{"formula": "AuNi4Sc", "sg": "F-43m", "xc": "SOGGA", "average DOS within approximately ±0.2 eV of the Fermi level [states/eV per atom]": 1.060}
{"formula": "WIn6O12", "sg": "R-3", "case": "-3.6% uniaxial strain along [0001], other dimensions held", "xc": "hybrid DFT (HSE06)", "calculated Eg (direct) [eV]": 3.979}
{"formula": "Ti2Ni3Al", "sg": "P4/mmm", "xc": "DFT-PBEsol", "remark": "without LO-TO splitting", "top zone-centre optical mode [cm-1]": 319}
{"formula": "Cd2CaO3", "sg": "P-3m1", "xc": "LAK", "V/N [Å^3/atom]": 14}
{"formula": "BeLiAs", "sg": "P63mc", "xc": "DFT (r2SCAN)", "V/N [Å^3/atom]": 13, "experiment": "BeLiAs (P4/nmm): volume 14.57 Å³/atom (diffraction)"}
{"formula": "W5TaTi2", "sg": "C2/m", "xc": "DFT-PBEsol", "ρ [g/cm³]": 15.71, "average nearest-neighbor distance ⟨dNN⟩ [angstrom]": 2.714, "cell parameter a [angstrom]": 5.480, "lattice parameter b [angstrom]": 8.945, "c lattice constant [angstrom]": 5.483, "conventional unit cell angle β [°]": 109.8}
{"formula": "VRb2F4", "sg": "I4/mmm", "case": "+0.5% biaxial strain in the (001) plane", "xc": "EV93", "calculated band gap [eV]": 1.8}
{"formula": "Pt2Zr2Sr", "sg": "I4/mmm", "xc": "DFT (LDA)", "V/N [Å^3/atom]": 23}